Simulation summary

Task: estimate the Boltzmann equation in r²SCAN result for MgSb2O4 [P42/mbc] (temperature: 300).
Answer: direction-averaged lattice contribution to the thermal conductivity at 300 K from Boltzmann transport theory at the r2SCAN level 4.56 W/(m K), smallest eigenvalue of the κL tensor at 300 K (r2SCAN-BTE) 3.63 W/(m K), lattice thermal conductivity anisotropy ratio κ_max/κ_min at 300 K (BTE, r2SCAN) 1.77, mean relative phonon linewidth at 300 K (r2SCAN) 1.7 % and proportion of the phonon thermal conductivity due to interband tunnelling at 300 K in r2SCAN 7.00 %

Task: estimate the Boltzmann equation in r²SCAN result for hexagonal Nb2TaNa3O6 [#187] (temperature: 300).
Answer: direction-averaged lattice contribution to the thermal conductivity at 300 K from Boltzmann transport theory at the r2SCAN level 28.35 W/(m K), lowest directional κL at 300 K (r2SCAN) 3.99 W/(m K), κL,max/κL,min (r2SCAN, 300 K) 10.2, mean relative phonon linewidth at 300 K (r2SCAN) 0.9 % and relative coherence contribution to the lattice thermal conductivity at 300 K (BTE, r2SCAN) 0.76 %

Task: estimate the Boltzmann equation in r²SCAN result for rutile HfO2 (temperature: 300).
Answer: direction-averaged lattice contribution to the thermal conductivity at 300 K from Boltzmann transport theory at the r2SCAN level 26.39 W/(m K), lowest directional κL at 300 K (r2SCAN) 22.4 W/(m K), lattice thermal conductivity anisotropy ratio κ_max/κ_min at 300 K (BTE, r2SCAN) 1.54, average frequency-normalised phonon linewidth at 300 K (Boltzmann transport, r2SCAN) 1.43 % and relative coherence contribution to the lattice thermal conductivity at 300 K (BTE, r2SCAN) 0.80 %
In experiments on HfO2 (monoclinic, P21/c), the thermal conductivity is 1.14 W/(m K).

Q: What does Boltzmann equation in r²SCAN give for tetragonal ZnAg2O2 [#92] (temperature: 300)?
A: The direction-averaged lattice contribution to the thermal conductivity at 300 K from Boltzmann transport theory at the r2SCAN level is 2.82 W/(m K), the smallest eigenvalue of the κL tensor at 300 K (r2SCAN-BTE) is 2.52 W/(m K), the lattice thermal conductivity anisotropy ratio κ_max/κ_min at 300 K (BTE, r2SCAN) is 1.35, the average frequency-normalised phonon linewidth at 300 K (Boltzmann transport, r2SCAN) is 1.90 % and the relative coherence contribution to the lattice thermal conductivity at 300 K (BTE, r2SCAN) is 11.00 %.

Q: What does Boltzmann equation in r²SCAN give for rhombohedral Cd3Cu6Sb4S12 [#146] (temperature: 300)?
A: The direction-averaged lattice contribution to the thermal conductivity at 300 K from Boltzmann transport theory at the r2SCAN level is 2.53 W/(m K), the smallest eigenvalue of the κL tensor at 300 K (r2SCAN-BTE) is 2.52 W/(m K), the lattice thermal conductivity anisotropy ratio κ_max/κ_min at 300 K (BTE, r2SCAN) is 1.01, the mean relative phonon linewidth at 300 K (r2SCAN) is 2.6 % and the proportion of the phonon thermal conductivity due to interband tunnelling at 300 K in r2SCAN is 8.00 %.

Q: What does Boltzmann equation in r²SCAN give for rhombohedral Ag3NSeO3 [#161]?
A: The direction-averaged lattice contribution to the thermal conductivity at 300 K from Boltzmann transport theory at the r2SCAN level is 0.86 W/(m K), the smallest eigenvalue of the κL tensor at 300 K (r2SCAN-BTE) is 0.83 W/(m K), the lattice thermal conductivity anisotropy ratio κ_max/κ_min at 300 K (BTE, r2SCAN) is 1.09, the average frequency-normalised phonon linewidth at 300 K (Boltzmann transport, r2SCAN) is 4.78 % and the relative coherence contribution to the lattice thermal conductivity at 300 K (BTE, r2SCAN) is 28.50 %.

Task: estimate the Boltzmann equation in r²SCAN result for trigonal GeSi9C10 [#156] (temperature: 300).
Answer: direction-averaged lattice contribution to the thermal conductivity at 300 K from Boltzmann transport theory at the r2SCAN level 224.97 W/(m K), lowest directional κL at 300 K (r2SCAN) 121.98 W/(m K), κL,max/κL,min (r2SCAN, 300 K) 2.3, mean relative phonon linewidth at 300 K (r2SCAN) 0.1 % and relative coherence contribution to the lattice thermal conductivity at 300 K (BTE, r2SCAN) 0.07 %

Task: estimate the Boltzmann equation in r²SCAN result for rhombohedral Ga12MgO19 [#148] (temperature: 300).
Answer: direction-averaged lattice contribution to the thermal conductivity at 300 K from Boltzmann transport theory at the r2SCAN level 6.99 W/(m K), lowest directional κL at 300 K (r2SCAN) 6.90 W/(m K), lattice thermal conductivity anisotropy ratio κ_max/κ_min at 300 K (BTE, r2SCAN) 1.03, average frequency-normalised phonon linewidth at 300 K (Boltzmann transport, r2SCAN) 1.63 % and relative coherence contribution to the lattice thermal conductivity at 300 K (BTE, r2SCAN) 8.95 %

Q: What does Boltzmann equation in r²SCAN give for tetragonal TiZnCu2Te4 [#111] (temperature: 300)?
A: The direction-averaged lattice contribution to the thermal conductivity at 300 K from Boltzmann transport theory at the r2SCAN level is 5.05 W/(m K), the smallest eigenvalue of the κL tensor at 300 K (r2SCAN-BTE) is 5.02 W/(m K), the lattice thermal conductivity anisotropy ratio κ_max/κ_min at 300 K (BTE, r2SCAN) is 1.01, the average frequency-normalised phonon linewidth at 300 K (Boltzmann transport, r2SCAN) is 0.99 % and the relative coherence contribution to the lattice thermal conductivity at 300 K (BTE, r2SCAN) is 0.86 %.

Task: estimate the Boltzmann equation in r²SCAN result for rhombohedral WZnN2 [#160] (temperature: 300) (remark: without scattering by electrons).
Answer: direction-averaged lattice contribution to the thermal conductivity at 300 K from Boltzmann transport theory at the r2SCAN level 20.83 W/(m K), lowest directional κL at 300 K (r2SCAN) 11.66 W/(m K) and κL,max/κL,min (r2SCAN, 300 K) 2.2

Task: estimate the Boltzmann equation in r²SCAN+rVV10 result for tetragonal CdSb2 [#98] (temperature: 300).
Answer: direction-averaged lattice contribution to the thermal conductivity at 300 K from Boltzmann transport theory at the r2SCAN level 1.72 W/(m K), smallest eigenvalue of the κL tensor at 300 K (r2SCAN-BTE) 1.33 W/(m K), lattice thermal conductivity anisotropy ratio κ_max/κ_min at 300 K (BTE, r2SCAN) 1.90, average frequency-normalised phonon linewidth at 300 K (Boltzmann transport, r2SCAN) 3.14 % and relative coherence contribution to the lattice thermal conductivity at 300 K (BTE, r2SCAN) 5.16 %

Q: What does Boltzmann equation in r²SCAN give for trigonal Co3Fe2W2Ti3NaAs6 [#156] (temperature: 300)?
A: The direction-averaged lattice contribution to the thermal conductivity at 300 K from Boltzmann transport theory at the r2SCAN level is 8.04 W/(m K), the lowest directional κL at 300 K (r2SCAN) is 1.00 W/(m K), the κL,max/κL,min (r2SCAN, 300 K) is 11.6, the mean relative phonon linewidth at 300 K (r2SCAN) is 0.6 % and the relative coherence contribution to the lattice thermal conductivity at 300 K (BTE, r2SCAN) is 2.05 %.

Q: What does Boltzmann equation in r²SCAN give for thortveitite-type Y2Si2O7 (temperature: 300)?
A: The direction-averaged lattice contribution to the thermal conductivity at 300 K from Boltzmann transport theory at the r2SCAN level is 8.26 W/(m K), the smallest eigenvalue of the κL tensor at 300 K (r2SCAN-BTE) is 5.93 W/(m K), the lattice thermal conductivity anisotropy ratio κ_max/κ_min at 300 K (BTE, r2SCAN) is 1.79, the average frequency-normalised phonon linewidth at 300 K (Boltzmann transport, r2SCAN) is 1.77 % and the relative coherence contribution to the lattice thermal conductivity at 300 K (BTE, r2SCAN) is 3.53 %.
Experimentally, Y2Si2O7 (C2/m) has a thermal conductivity of 6.3 W/(m K) (polycrystal, 295 K, steady-state thermoreflectance).

Q: What does Boltzmann equation in r²SCAN give for tetragonal Be2ZnTe3 [#119] (temperature: 300, grain: 20)?
A: The direction-averaged lattice contribution to the thermal conductivity at 300 K from Boltzmann transport theory at the r2SCAN level is 20.48 W/(m K), the smallest eigenvalue of the κL tensor at 300 K (r2SCAN-BTE) is 14.52 W/(m K), the lattice thermal conductivity anisotropy ratio κ_max/κ_min at 300 K (BTE, r2SCAN) is 1.62, the average frequency-normalised phonon linewidth at 300 K (Boltzmann transport, r2SCAN) is 0.54 %, the relative coherence contribution to the lattice thermal conductivity at 300 K (BTE, r2SCAN) is 0.35 % and the isotropically averaged lattice contribution to the thermal conductivity for a crystallite size of 20 nm at 300 K (DFT, r2SCAN) is 3.9 W/(m K).

Q: What does Boltzmann equation in r²SCAN+rVV10 give for tetragonal PtCs2Se16 [#117] (temperature: 300)?
A: The direction-averaged lattice contribution to the thermal conductivity at 300 K from Boltzmann transport theory at the r2SCAN level is 0.30 W/(m K), the smallest eigenvalue of the κL tensor at 300 K (r2SCAN-BTE) is 0.23 W/(m K), the lattice thermal conductivity anisotropy ratio κ_max/κ_min at 300 K (BTE, r2SCAN) is 1.43, the mean fractional phonon linewidth ⟨Γ/ω⟩ at T = 300 K from vdW-corrected r²SCAN is 5.5 % and the wave-like tunneling fraction of the lattice thermal conductivity at 300 K from r2SCAN with van der Waals corrections is 51 %.

Task: estimate the Boltzmann equation in r²SCAN result for rhombohedral MoO3 [#148] (temperature: 300).
Answer: direction-averaged lattice contribution to the thermal conductivity at 300 K from Boltzmann transport theory at the r2SCAN level 4.21 W/(m K), smallest eigenvalue of the κL tensor at 300 K (r2SCAN-BTE) 4.18 W/(m K), lattice thermal conductivity anisotropy ratio κ_max/κ_min at 300 K (BTE, r2SCAN) 1.02, average frequency-normalised phonon linewidth at 300 K (Boltzmann transport, r2SCAN) 1.94 % and relative coherence contribution to the lattice thermal conductivity at 300 K (BTE, r2SCAN) 15.16 %